{"formula": "K2TaNbO6 (potassium tantalum niobium oxide)", "sg": "R3m", "case": "biaxial ε∥ = -0.75%, (0001) plane", "xc": "DFT-LDA", "remark": "doubtful", "mean nearest-neighbour (NN) spacing [Å]": 2.074, "shortest K nearest-neighbour distance [Å]": 2.737, "distance from potassium to the furthest atom in its first coordination sphere [Å]": 2.857}
{"formula": "ordered AlP0.5As0.5", "sg": "R3m", "case": "uniaxial strain ∥ [11-20]: +1.5%, transverse dimensions constant", "xc": "GFN1-xTB (tight binding)", "remark": "without LO-TO splitting", "highest optical phonon frequency at Γ [cm-1]": 386}
{"formula": "La2Ni8InGa intermetallic", "sg": "P-6m2", "xc": "DFT-LDA", "atomic volume [A^3/atom]": 14.6}
{"formula": "wurtzite aluminum antimonide", "xc": "rSCAN", "theoretical direct gap Eg,dir [eV]": 1.379, "experiment": "AlSb (F-43m): smallest direct gap = 2.22 eV"}
{"formula": "ordered Sn0.1Ge0.9", "sg": "Imm2", "xc": "PET-OMat-S (machine-learned potential)", "formation energy from the elements [eV atom⁻¹]": 0.02}
{"formula": "LiGaO2", "sg": "Cmmm", "xc": "SevenNet-l3i5 (machine-learned potential)", "formation energy from the elements [eV atom⁻¹]": -1.99}
{"formula": "CrTiCN", "sg": "Cm", "case": "+0.75% biaxial strain in the (001) plane", "xc": "r2SCAN+rVV10", "DOS within ~0.4 eV of EF [states/eV per atom]": 0.150, "largest on-site spin moment [μB]": 2.318}
{"formula": "BaSb2", "sg": "P21/m", "case": "+1.5% biaxial strain in the (001) plane", "xc": "DFT-LDA", "atomic volume [A^3/atom]": 33.5}
{"formula": "Ba2HgZnO4", "sg": "P4/mmm", "xc": "DFT (PBE)", "C44 [GPa]": 11.60, "VRH Poisson's ratio": 0.310, "longitudinal sound speed in the polycrystalline material [km/s]": 3.533, "transverse acoustic velocity vT in polycrystalline form [km/s]": 1.854, "elastic Debye temperature θD [K]": 230.0}
{"formula": "WVN2", "sg": "P63/mmc", "xc": "PET-OMat-S (machine-learned potential)", "bulk elastic modulus [GPa]": 362}
{"formula": "ordered CdSe0.625Te0.375", "sg": "P3m1", "case": "biaxial ε∥ = -2%, (0001) plane", "xc": "PET-OMat-S (machine-learned potential)", "energy difference ΔE with respect to the unstrained lattice [meV/atom]": 5.768, "half-trace of the in-plane stress tensor (compression negative) [GPa]": -1.451}
{"formula": "ordered ZnSe0.4Te0.6", "sg": "R3m", "xc": "DFT (PBE)", "atomic volume [A^3/atom]": 27.1}